formula  symmetry  case  method  computed Eg^dir [eV]  expt.
sillimanite (Al2SiO5)  -  -  PBE+D3  5.247  band gap = 9.1 eV (single crystal, XPS valence edge plus core-level electron energy loss onset)
Cd3ZnS2Se2  Pm  +2.4% biaxial strain in the (001) plane  GGA-PBEsol  0.680  -
Sb2S3  -  nanosheet  HSE  1.361  -
Nb2O5  Pmm2  -  GGA-PBE  2.033  Nb2O5 (orthorhombic, Pbam): band gap = 3.5 eV
GaP  R-3m  at 4 GPa  r2SCAN+D3(BJ)  1.634  GaP (zincblende, F-43m) at ambient pressure: smallest direct gap = 2.78 eV (300 K)
BaCl2  Pnma  -0.75% biaxial strain in the (100) plane  HSE  6.222  -
InBPAs  R3m  -  r²SCAN  0.324  -
AlBN2  P-4m2  -  GGA-PBE  3.064  -
Al2AsSb  P3m1  -1% biaxial strain in the (0001) plane  HSE06@PBE  1.001  -
PbGeSi2N4O2  P1  -  DFT-LDA  1.557  -
ZnCdS2  P3m1  -1.2% (0001) biaxial strain  HSE  2.420  -
Zn2NI  -  nanosheet  PW91  0.752  -
zinc-blende CdSe  F-43m  -  r²SCAN  1.023  band gap = 1.7 eV (sphalerite, 300 K, direct)
HfSn2SiO8  R3m  -  HSE06@PBE  4.718  -
SnSiO4  Cmmm  +1.6% uniaxial strain along [100], other dimensions held  r²SCAN  2.743  -
Mo2Se3Te  P3m1  -1% (0001) biaxial strain  PBE0@PBE  2.418  Mo2Se3Te (alloy, P63/mmc): optical gap = 1.42 eV (1 layer, photoluminescence peak)